Calculated properties

[PET-MAD-S 1.6+D3(BJ) (machine-learned potential)] BaHgO2 (space group R-3m): volume per atom = 23.5 Å^3/atom; vs experimental value: BaHgO2 (P6322): volume = 20.59 Å³/atom (diffraction)
[PET-MAD-S 1.6 (machine-learned potential)] N1 Ru1 Zr2 (space group P63/mmc, No. 194): volume per atom = 15.2 Å^3/atom
[GGA-PBEsol] antifluorite Na2Se, -3% uniaxial strain along [001]: volume per atom = 25.5 Å^3/atom; vs experimental value: unstrained Na2Se (Fm-3m): volume = 26.31 Å³/atom (diffraction)
[PET-OMAD-S (machine-learned potential)] C2 Ta1 Zr1 (space group P-4m2, No. 115): volume per atom = 14.9 Å^3/atom
[DFT-LDA] YAl2Si2 (space group P-3m1): volume per atom = 19.3 Å^3/atom; vs experimental value: volume = 20.06 Å³/atom (diffraction)
[PET-OMat-S (machine-learned potential)] P2 Sr1 Zn2 (space group P-3m1, No. 164): volume per atom = 20.9 Å^3/atom
[rev-vdW-DF2] B2PSb (space group R3m), +2% biaxial strain in the (0001) plane: volume per atom = 15.6 Å^3/atom
[r²SCAN] Heusler TiCu2Al, at 8 GPa: volume per atom = 12.8 Å^3/atom; vs experimental value: TiCu2Al (Fm-3m) at ambient pressure: volume = 13.66 Å³/atom (diffraction)
[PET-MAD-S 1.6 (machine-learned potential)] zinc-blende InP (space group F-43m), +0.75% biaxial strain in the (001) plane: volume per atom = 25.9 Å^3/atom; vs experimental value: unstrained InP (F-43m): volume = 25.03 Å³/atom (diffraction)
[r²SCAN] 211 MAX phase Nb2AlC, -3% biaxial strain in the (10-10) plane: volume per atom = 14.0 Å^3/atom
[GGA-PBEsol] ordered InSb0.5As0.5 (space group P-4m2, No. 115): volume per atom = 31.4 Å^3/atom
[GGA-PBE] AgAlS2 (space group P3m1): volume per atom = 18.7 Å^3/atom; vs experimental value: volume = 18.14 Å³/atom (diffraction)
[rigid-ion Morse (force field)] cassiterite (SnO2), started as Pnnm: volume per atom = 12.0 Å^3/atom; vs experimental value: volume = 11.92 Å³/atom (diffraction)
[GGA-PBEsol] cubic BP, -0.5% uniaxial strain along [111]: volume per atom = 11.5 Å^3/atom; vs experimental value: unstrained BP (F-43m): volume = 11.68 Å³/atom (diffraction)
[PET-OMAD-S (machine-learned potential)] hcp K (space group P63/mmc): volume per atom = 71.0 Å^3/atom; vs experimental value: K (Im-3m): volume = 75.62 Å³/atom (diffraction)
[GGA-PBE] cubic LuH2: volume per atom = 10.5 Å^3/atom; vs experimental value: volume = 10.62 Å³/atom (diffraction)
[PET-OMat-S (machine-learned potential)] LiMgAs (space group F-43m): volume per atom = 19.9 Å^3/atom
[DFT-LDA] In2AlAs3 (space group I-4m2): volume per atom = 25.6 Å^3/atom
[vdW-DF-C09] C1 N1 Na1 O1 (space group R3m, No. 160): volume per atom = 13.8 Å^3/atom; vs experimental value: volume = 13.93 Å³/atom (diffraction)
[GGA-PBEsol] As1 Be1 Li1 (space group P4/nmm, No. 129): volume per atom = 14.3 Å^3/atom; vs experimental value: volume = 14.57 Å³/atom (diffraction)
[TPSS] B1 Ga1 N1 P1 (space group P3m1, No. 156), +1.2% biaxial strain in the (0001) plane: volume per atom = 12.2 Å^3/atom
[GGA-PBEsol] antifluorite Na2S (space group Fm-3m), -1.5% biaxial strain in the (110) plane: volume per atom = 22.4 Å^3/atom; vs experimental value: unstrained Na2S (Fm-3m): volume = 23.39 Å³/atom (diffraction)
[GGA-PBE] Al2 Ni1 Rh1 (space group P4/mmm, No. 123): volume per atom = 12.9 Å^3/atom
[GGA-PBEsol] wurtzite ZnO (space group P63mc), +2.25% biaxial strain in the (0001) plane: volume per atom = 12.0 Å^3/atom; vs experimental value: unstrained ZnO (P63mc): volume = 11.80 Å³/atom (diffraction)